Simulation summary

[PET-MAD-S 1.6 (machine-learned potential)] InAgTe₂ (R3̄m): shear modulus (VRH average) = 22.27 GPa, isotropic Young's modulus in the Voigt–Reuss–Hill (VRH) scheme = 57.94 GPa, total energy with respect to the I4̄2d structure = 102.5 meV/atom, ν (Hill average) = 0.301, polycrystalline longitudinal sound velocity = 3.281 km s⁻¹, polycrystalline transverse sound velocity = 1.751 km s⁻¹; vs experiment: InAgTe2 (I-42d): transverse speed of sound 1.504 km/s (polycrystal, 295 K, ultrasonic pulse-echo); InAgTe2 (diamond-like, I-42d): longitudinal speed of sound 3.159 km/s (ceramic, ultrasonic resonance interference)
[r2SCAN meta-GGA] Ga₃YN₄ (Pm3̄m), using the YSc₃N₄ cell parameters: shear modulus (VRH average) = 81.27 GPa, isotropic Young's modulus in the Voigt–Reuss–Hill (VRH) scheme = 197.8 GPa, elastic stiffness c11 = 165.8 GPa, elastic stiffness c12 = 91.78 GPa, elastic stiffness c44 = 136.5 GPa
[GFN1-xTB (tight binding)] InGa5P6 (P3m1): shear modulus (VRH average) = 37.44 GPa, isotropic Young's modulus in the Voigt–Reuss–Hill (VRH) scheme = 95.51 GPa, elastic stiffness c11 = 123.6 GPa, elastic stiffness c12 = 47.79 GPa, elastic stiffness c13 = 36.10 GPa, elastic stiffness c33 = 151.8 GPa
[PET-OMAD-S (machine-learned potential)] wurtzite GaAs: shear modulus (VRH average) = 36.73 GPa, isotropic Young's modulus in the Voigt–Reuss–Hill (VRH) scheme = 92.73 GPa, elastic stiffness c11 = 118.2 GPa, elastic stiffness c12 = 47.29 GPa, elastic stiffness c13 = 27.87 GPa, elastic stiffness c33 = 142.7 GPa; vs experiment: GaAs (F-43m): shear modulus 46.6 GPa, Young's modulus 119 GPa (single crystal)
[MEAM (force field)] Al: shear modulus (VRH average) = 29.37 GPa, isotropic Young's modulus in the Voigt–Reuss–Hill (VRH) scheme = 78.46 GPa, elastic stiffness c11 = 114.6 GPa, elastic stiffness c12 = 62.05 GPa, elastic stiffness c44 = 31.65 GPa, ν (Hill average) = 0.336; vs experiment: shear modulus 26 GPa (fcc), Young's modulus 69 GPa (bulk), C11 108 GPa (fcc, single crystal, 298 K), C12 62 GPa (fcc), C44 28 GPa (single crystal, 300 K), Poisson's ratio 0.34 (bulk)
[PET-OMat-S+D3(BJ) (machine-learned potential)] ordered GaP₀.₈As₀.₂ (I4̄): shear modulus (VRH average) = 48.38 GPa, isotropic Young's modulus in the Voigt–Reuss–Hill (VRH) scheme = 120.3 GPa, elastic stiffness c11 = 132.6 GPa, elastic stiffness c12 = 44.98 GPa, elastic stiffness c13 = 55.95 GPa, elastic stiffness c33 = 122.5 GPa
[SevenNet-l3i5 (machine-learned potential)] Al₅In₂P₇ (I4̄m2): shear modulus (VRH average) = 38.34 GPa, isotropic Young's modulus in the Voigt–Reuss–Hill (VRH) scheme = 97.69 GPa, elastic stiffness c11 = 133.5 GPa, elastic stiffness c12 = 27.33 GPa, elastic stiffness c13 = 54.79 GPa, elastic stiffness c33 = 107.7 GPa
[SevenNet-0 (machine-learned potential)] Zn₂Cd₂S₃Se (P3m1): shear modulus (VRH average) = 17.36 GPa, isotropic Young's modulus in the Voigt–Reuss–Hill (VRH) scheme = 47.28 GPa, elastic stiffness c11 = 80.25 GPa, elastic stiffness c12 = 45.21 GPa, elastic stiffness c13 = 40.41 GPa, elastic stiffness c33 = 102.9 GPa
[AM05] trigonal Se: shear modulus (VRH average) = 14.83 GPa, isotropic Young's modulus in the Voigt–Reuss–Hill (VRH) scheme = 35.55 GPa, elastic stiffness c11 = 24.79 GPa, elastic stiffness c12 = 5.63 GPa, elastic stiffness c13 = 18.64 GPa; vs experiment: shear modulus 9.2 GPa (hexagonal, 300 K, Voigt-Reuss-Hill average of measured single-crystal constants), Young's modulus 23.4 GPa (trigonal, isotropic value calculated from elastic data), C11 18.6 GPa (trigonal, single crystal, 298 K), C12 7.3 GPa (trigonal, single crystal, 298 K), C13 25.2 GPa (trigonal, single crystal, 298 K)
[DFT (PBE)] GaAlPSb (Pmm2): shear modulus (VRH average) = 36.49 GPa, isotropic Young's modulus in the Voigt–Reuss–Hill (VRH) scheme = 90.96 GPa, ν (Hill average) = 0.246, theoretical Vickers hardness (Hv, empirical model) = 5.510 GPa, polycrystalline longitudinal sound velocity = 5.136 km s⁻¹
[PET-MAD-S 1.6 (machine-learned potential)] ordered GaP₀.₂₅Sb₀.₇₅ (P4̄3m): shear modulus (VRH average) = 32.14 GPa, isotropic Young's modulus in the Voigt–Reuss–Hill (VRH) scheme = 80.53 GPa, elastic stiffness c11 = 83.60 GPa, elastic stiffness c12 = 39.67 GPa, elastic stiffness c44 = 41.47 GPa
[SevenNet-l3i5+D3(BJ) (machine-learned potential)] half-Heusler NiYSb: shear modulus (VRH average) = 37.88 GPa, isotropic Young's modulus in the Voigt–Reuss–Hill (VRH) scheme = 101.9 GPa, elastic stiffness c11 = 184.1 GPa, elastic stiffness c12 = 71.97 GPa, elastic stiffness c44 = 28.99 GPa, ν (Hill average) = 0.345
[PET-OMat-S (machine-learned potential)] Zn₃PtSiS₂ (R3̄m): shear modulus (VRH average) = 11.41 GPa, isotropic Young's modulus in the Voigt–Reuss–Hill (VRH) scheme = 31.96 GPa, elastic stiffness c11 = 54.80 GPa, elastic stiffness c12 = 36.15 GPa, elastic stiffness c13 = 53.66 GPa, elastic stiffness c33 = 163.1 GPa
[PBEsol+U] ordered Sn₀.₅Ge₀.₅O₂ (Cmmm): shear modulus (VRH average) = 105.0 GPa, isotropic Young's modulus in the Voigt–Reuss–Hill (VRH) scheme = 271.4 GPa
[MACE-MPA-0 (machine-learned potential)] Be₃MgO₄ (P3m1): shear modulus (VRH average) = 77.74 GPa, isotropic Young's modulus in the Voigt–Reuss–Hill (VRH) scheme = 201.1 GPa, elastic stiffness c11 = 283.4 GPa, elastic stiffness c12 = 95.16 GPa, elastic stiffness c13 = 87.17 GPa, elastic stiffness c33 = 363.1 GPa
[PET-MAD-S 1.6 (machine-learned potential)] ordered Ta₀.₂₅Nb₀.₇₅W (Cmmm): shear modulus (VRH average) = 70.21 GPa, isotropic Young's modulus in the Voigt–Reuss–Hill (VRH) scheme = 184.4 GPa, ν (Hill average) = 0.314, polycrystalline longitudinal sound velocity = 4.208 km s⁻¹, polycrystalline transverse sound velocity = 2.193 km s⁻¹, Debye temperature from elastic constants = 284.2 K